Simulation summary

* AlAu$_{2}$GaY [P4/nmm, No. 129]: r²SCAN volume 19.5 Å³ per atom
* CoH$_{4}$K$_{2}$O$_{10}$Se$_{2}$ [P$\bar{1}$, No. 2]: PBEsol volume 12.5 Å³ per atom; vs lab value: volume 12.52 Å³/atom (diffraction)
* GeSiY [P6$_{3}$/mmc, No. 194]: PET-OMat-S (machine-learned potential) volume 20.5 Å³ per atom
* Pb$_4$SbAsBr$_2$ [I$\bar{4}$m2]: PBEsol volume 31.2 Å³ per atom
* CoAuCu4Sn6 [P-3m1]: SevenNet-l3i5 (machine-learned potential) volume 19.5 Å³ per atom
* ordered ZrI$_{2.5}$Cl$_{0.5}$ [Amm2, No. 38]: HSE06+D3(BJ) (remark: doubtful: this method may have relaxed the cell to another structure than the given one) volume 34.6 Å³ per atom
* C$_{4}$NbSiTa$_{2}$ [P3m1, No. 156]: HSE06 volume 13.0 Å³ per atom
* MgAu2GeSe4 [I-42m]: r²SCAN volume 25.5 Å³ per atom